First-principles data

At the rVV10 level, ZrW2TiSi4 (Pmm2) shows a calculated electronic band gap of 0.00 eV. According to HSE06@PBE, Sn2Ge2SSe2Te (Pm) has a calculated electronic band gap of 0.63 eV. According to DFT-HSE06, Cu2InAlO4 (P2/m) has a calculated electronic band gap of 2.52 eV. Experimentally, unstrained BAs (cubic (zinc blende), F-43m) has a band gap of 1.82 eV (single crystal, 300 K, UV-visible absorption). According to DFT-PBE, wurtzite BAs (P63mc) (+1% biaxial strain in the (0001) plane) has a calculated electronic band gap of 1.10 eV. At the DFT-PBE level, Hf3Nb4 (Fmm2) (-1.5% uniaxial strain along [010]) shows a calculated electronic band gap of 0.00 eV. At the DFT-PBE level, TiSnS4 (Imma) (-4.5% biaxial strain in the (001) plane) shows a calculated electronic band gap of 0.00 eV. In the lab, Mo0.25W0.75S2 (alloy, P63/mmc) shows a band gap of 2.27 eV (1 layer, 300 K, scanning tunnelling spectroscopy). According to vdW-DF-cx, W3MoS8 (Imm2) (+1.2% uniaxial strain along [001]) has a calculated electronic band gap of 0.82 eV. According to DFT-HSE06, PtHfS4 (P2/m) (+1% biaxial strain in the (100) plane) has a calculated electronic band gap of 1.26 eV.